According to r2SCAN+rVV10 shifted to the HSE06 gap, Mg₂SCl₂ (P3̄m1) has a refractive index extrapolated to infinite wavelength of 1.90, an optical dielectric constant of 3.61, an optical constant n at 589 nm of 1.94, a long-wavelength Δn of 0.033, a 589 nm birefringence of 0.038 and a constringence of 35.
At the r2SCAN shifted to the HSE06 gap level, Rb₃Tl₃CdF₈ (R3̄m) shows a refractive index extrapolated to infinite wavelength of 1.65, an optical dielectric constant of 2.71, an optical constant n at 589 nm of 1.68, a long-wavelength Δn of 0.003, a 589 nm birefringence of 0.007 and a constringence of 30.
At the r2SCAN+rVV10 shifted to the HSE06 gap level, C₉H₁₁Cl₃N₂O₅ (P1̄) shows a refractive index extrapolated to infinite wavelength of 1.74, an optical dielectric constant of 3.04, an optical constant n at 589 nm of 1.79, a long-wavelength Δn of 0.270, a 589 nm birefringence of 0.320 and a constringence of 21.
At the r2SCAN shifted to the HSE06 gap level, KCu2H3P2O8F2 (C2/m) shows a refractive index extrapolated to infinite wavelength of 1.58, an optical dielectric constant of 2.50, an optical constant n at 589 nm of 1.60, a long-wavelength Δn of 0.061, a 589 nm birefringence of 0.067 and a constringence of 53.
At the r2SCAN+rVV10 shifted to the HSE06 gap level, C13H15AlN2 (P-1) shows a refractive index extrapolated to infinite wavelength of 1.80, an optical dielectric constant of 3.23, an optical constant n at 589 nm of 1.86, a long-wavelength Δn of 0.285, a 589 nm birefringence of 0.351 and a constringence of 14.
According to r2SCAN shifted to the HSE06 gap, SrHf(AsO₄)₂ (C2/m) has a refractive index extrapolated to infinite wavelength of 1.73, an optical dielectric constant of 2.99, an optical constant n at 589 nm of 1.75, a long-wavelength Δn of 0.044, a 589 nm birefringence of 0.045 and a constringence of 53.
At the r2SCAN+U shifted to the HSE06 gap level, NaV2O5 (Pmn21) shows a refractive index extrapolated to infinite wavelength of 2.26, an optical dielectric constant of 5.11, an optical constant n at 589 nm of 3.19, a long-wavelength Δn of 0.587, a 589 nm birefringence of 2.448 and a photon energy at which the direct absorption coefficient reaches 1 μm⁻¹ of 2.21 eV. Experiment gives NaV2O5 (Pmmn) an electronic permittivity of 3.9 (single crystal, along c, 300 K, oscillator fit to infrared reflectivity).
At the r2SCAN+rVV10 shifted to the HSE06 gap level, Cs₃Rb₃Te₂Se₄ (P6̄2m) shows a refractive index extrapolated to infinite wavelength of 1.96, an optical dielectric constant of 3.83, an optical constant n at 589 nm of 2.08, a long-wavelength Δn of 0.389, a 589 nm birefringence of 0.517 and a photon energy at which the direct absorption coefficient reaches 1 μm⁻¹ of 3.34 eV.
According to r2SCAN shifted to the HSE06 gap, NaEuCr₂O₈ (I4̄m2) has a refractive index extrapolated to infinite wavelength of 2.00, an optical dielectric constant of 3.98, an optical constant n at 589 nm of 2.06, a long-wavelength Δn of 0.136, a 589 nm birefringence of 0.160 and a constringence of 19.
According to r2SCAN shifted to the HSE06 gap, tetragonal gamma-lithium metaaluminate has a refractive index extrapolated to infinite wavelength of 1.58, an optical dielectric constant of 2.50, an optical constant n at 589 nm of 1.59, a long-wavelength Δn of 0.009, a 589 nm birefringence of 0.010 and a constringence of 67. In the lab, it shows a refractive index of 1.6014 (γ, single crystal, at 633 nm, along c).
At the r2SCAN+U shifted to the HSE06 gap level, KLi2MoF6 (C2) shows a refractive index extrapolated to infinite wavelength of 1.44, an optical dielectric constant of 2.08, an optical constant n at 589 nm of 1.45, a long-wavelength Δn of 0.010, a 589 nm birefringence of 0.011 and a constringence of 68.
According to r2SCAN+rVV10 shifted to the HSE06 gap, Cs₃Sr₂Br₅Cl₂ (I4/mmm) has a refractive index extrapolated to infinite wavelength of 1.64, an optical dielectric constant of 2.67, an optical constant n at 589 nm of 1.66, a long-wavelength Δn of 0.001, a 589 nm birefringence of 0.001 and a constringence of 38.